Simulation summary

| Compound | Symmetry | Case | observed | Method | Remark | Result |
|---|---|---|---|---|---|---|
| indium aluminum nitride InAl2N3 | Immm, orthorhombic | fixed GaAl2N3 cell | - | GW (G₀W₀@PBE) | - | calculated band gap 4.4 eV |
| tantalum lutetium sulfide TaLuS2 | P-6m2, hexagonal | - | - | DFT-PBEsol | - | softest optical mode frequency at q = 0 (negative if unstable) -42.57 cm-1 |
| Si4Sb3Br3 | P21/m | on the lattice of Ge4Sb3Br3 | - | rev-vdW-DF2 | - | average nearest-neighbor distance 2.511 Å; average first-shell bond length around the Si site 2.733 Å |
| copper aluminum gallium oxide Cu2AlGaO4 | P-3m1, trigonal | - | - | DFT-PBE | doubtful | harmonic average of the effective mass of holes over crystal directions 4.285 m_e |
| PdAu intermetallic | R-3m, rhombohedral | - | - | revPBE | - | volume 17 A^3/atom |
| MnZn3 intermetallic | P4/mmm, tetragonal | - | MnZn3 (α): ordered moment 2.5 μB (for Mn, neutron diffraction) | LAK | - | average DOS within approximately ±0.4 eV of the Fermi level 0.343 states/eV per atom; max. atomic spin moment ms 3.662 Bohr magnetons |
| LiGaAsCl | I212121 | -1% biaxial strain in the (010) plane | - | HSE06@PBE | - | calculated band gap 1.9 eV |
| indium gallium aluminum selenide InGaAl2Se6 | Cm, monoclinic | +2.4% biaxial strain parallel to (001), zero out-of-plane strain | - | GLLB-SC | - | me* 0.30 m_e |
| ruthenium vanadium oxide RuV3O8 | Cmmm, orthorhombic | - | - | DFT-PBE | doubtful | formation energy -2.0 eV/atom |
| cobalt zinc tin oxide CoZnSnO4 | Imma, orthorhombic | - | - | PBE+U | - | length of lattice vector a 6.059 Å; b-axis length 6.314 Å; cell parameter along the c axis 8.787 Å |
| tungsten ditelluride | - | nanosheet, under an in-plane biaxial strain of -1.5% | - | SevenNet-0 (machine-learned potential) | - | strain energy 3.625 meV atom⁻¹; mean in-plane 2D stress (positive = tensile) -1.099 N/m |
| AgAsS2 | R-3m, rhombohedral | - | - | DFT-PBE | - | formation energy 0.0 eV/atom |
| rock-salt titanium nitride | - | (110) plane strained biaxially by +1% | unstrained TiN (Fm-3m): volume 9.49 Å³/atom (diffraction) | RPBE | - | volume 10 A^3/atom |
| lead mercury zinc sulfide Pb6HgZnS8 | P2/m, monoclinic | - | - | SevenNet-l3i5 (machine-learned potential) | - | VRH shear modulus G 14.27 GPa; E_VRH 36.74 GPa |
| indium aluminum antimonide InAlSb2 | R3m, rhombohedral | uniaxial [0001] strain of -1% | - | DFT-PBE | - | volume 33 A^3/atom |
| In2PSb | P-4m2 | P-4m2 order with 50% unlike pairs | - | DFT (LDA) | - | calculated band gap 0.0 eV |
| WPt3 intermetallic | I4/mmm, tetragonal | (001) plane strained biaxially by -2.25% | - | PET-OMat-S (machine-learned potential) | - | strain energy 19.11 meV atom⁻¹; direction-averaged in-plane stress σip (positive for tension) -9.170 GPa |
| indium gallium aluminum nitride InGa2Al5N8 | P-42m, tetragonal | - | - | PET-OMat-S (machine-learned potential) | - | formation energy -1.0 eV/atom |
| Si3C2Ge | P3m1, trigonal | - | - | DFT (LDA) | - | average DOS within approximately ±0.2 eV of the Fermi level 0.204 states/eV per atom |
| Nb2Mo2CAs3 | P3m1, trigonal | - | - | vdW-DF | - | average DOS within approximately ±0.2 eV of the Fermi level 0.484 states/eV per atom |
| indium gallium nitride InGaN2 | Pna21, orthorhombic | - | - | DFT-PBE | - | density 6.416 g/cm³; average nearest-neighbor distance 2.020 Å; length of lattice vector a 5.865 Å; b-axis length 6.810 Å; cell parameter along the c axis 5.509 Å; minimum Ga–neighbor distance d_min 1.965 Å |
| NbV3O8 | Cmmm | +3.38% shear strain between [001] and [010] | - | DFT-PBE | - | magnetization M 0.3 μB per atom |
| O3-NaCoO2 | R-3m | - | - | DFT-r2SCAN | - | calculated smallest valence-to-conduction band gap at the same k-point 1.823 eV |
| indium nitride | F-43m, cubic | (001) plane strained biaxially by -1.5% | unstrained InN (zincblende, F-43m): band gap 0.61 eV (direct) | WC | - | calculated band gap 0.0 eV |